Within MACE-MPA-0 (machine-learned potential), Ba3In2O6 (I4/mmm) is found to have a formation enthalpy of -2.27 eV per atom.
Bi$_{2}$TeO$_{6}$ (Cmce) was studied in rev-vdW-DF2, where its electron effective mass equals 0.46 m_0.
Lu$_{3}$V$_{3}$Sb$_{4}$ (I$\bar{4}$3d) was studied in PBE, where its net spin moment equals 1.08 μ_B/atom.
Within vdW-DF-cx, Cs$_{3}$Cl$_{2}$Br (Immm) is found to have a Debye temperature from elastic constants of 127.5 K.
KBiHf$_{2}$O$_{6}$ (Amm2) (at 10 GPa) was studied in PBEsol, where its cell parameter a equals 8.095 Å, its length of lattice vector b equals 5.653 Å, its cell parameter along the c axis equals 5.737 Å, its density equals 8.868 g/cc, its nearest-neighbor distance averaged over all atoms equals 2.099 Å and its smallest first-neighbour distance of hafnium equals 1.981 Å.
Ag$_{2}$NiSn (P4/nmm) (-4.5% biaxial strain parallel to (001)) was studied in PBEsol (remark: doubtful), where its energy relative to the unstrained structure equals 13.54 meV/atom.
Within PET-OMat-S (machine-learned potential), Ge3Si3N8 (P-6) (+1% uniaxial strain along [0001]) is found to have an energy relative to the unstrained structure of 1.458 meV/atom and a σ$_{uniaxial}$ (tensile > 0) of 4.018 GPa.
Within PBEsol, SrCaTa$_{2}$O$_{6}$ (I$\bar{4}$2m) is found to have an electronic density of states near the Fermi level (within about 0.2 eV) of 0.259 states/eV per atom.
In the lab, Sc2O3 (Ia-3) shows a highest zone-centre phonon of 669 cm⁻¹ (powder, Raman). Within PBEsol, A-type Sc$_{2}$O$_{3}$ (remark: without LO-TO splitting) is found to have a highest-frequency Γ mode without LO–TO splitting of 558 cm⁻¹.
Within PBEsol, CaSrTi$_{2}$O$_{6}$ (Pmm2) (-1.5% biaxial strain parallel to (001)) (remark: doubtful) is found to have an electron effective mass of 0.69 m_0.
CaWO4 (I41/a) (-3% biaxial strain in the (001) plane, other dimensions held) was studied in PBE (remark: doubtful), where its energy relative to the unstrained structure equals 17.05 meV/atom.
Measurements on SnO2 (rutile, P42/mnm) find an electronic permittivity of 3.92 (low temperature) and a refractive index of 2.006. Within PBE, anatase-type SnO$_{2}$ is found to have a lowest optical phonon frequency at Γ (imaginary shown as negative) of 141.6 cm⁻¹, a mean electronic dielectric constant ε$_{∞}$ of 4.311 and a n$_{avg}$ (long-wavelength limit, mean over directions) of 2.076.
Within SevenNet-l3i5 (machine-learned potential), a 2D form of AuBr (ε$_{biax}$ = -1% in plane) (remark: doubtful: it relaxed to a cell whose proportions differ from the given one's by over 8%) is found to have an energy relative to the unstrained structure of 0.546 meV/atom and a mean in-plane stress (σ$_{xx}$ + σ$_{yy}$)/2 (negative in compression) of -0.187 N/m.
TaNbP$_{2}$ (P1) (Imm2-type ordering) was studied in PBEsol, where its density equals 8.989 g/cc and its nearest-neighbor distance averaged over all atoms equals 2.515 Å.
Ga$_{2}$B$_{2}$N$_{3}$P (Cm) (keeping the Al$_{2}$B$_{2}$N$_{3}$P lattice) was studied in RPBE, where its electron effective mass equals 0.37 m_0.
Within LAK, Sn$_{3}$SiC$_{4}$ (P$\bar{4}$3m) is found to have an electron effective mass of 1.39 m_0.